Calculated properties

Task: estimate the SevenNet-0 (machine-learned potential) result for PdCo3Si8 (space group Cmmm).
Answer: average volume per atom 13.7 Å³ per atom

Q: What does MACE-MPA-0+D3(BJ) (machine-learned potential) give for chalcopyrite MgSiN2 (space group I-42d) (-1% [001] uniaxial strain)?
A: The average volume per atom is 10.5 Å³ per atom.

Q: What does PET-OMAD-S (machine-learned potential) give for Sn5Si7 (space group P3m1) (+1.6% biaxial strain in the (10-10) plane)?
A: The average volume per atom is 26.0 Å³ per atom.

Experiment gives ZrO2 (P21/c) a volume of 11.73 Å³/atom (298 K, diffraction).
Task: estimate the PET-OMAD-S (machine-learned potential) result for anatase-type ZrO2 (space group I41/amd).
Answer: average volume per atom 14.2 Å³ per atom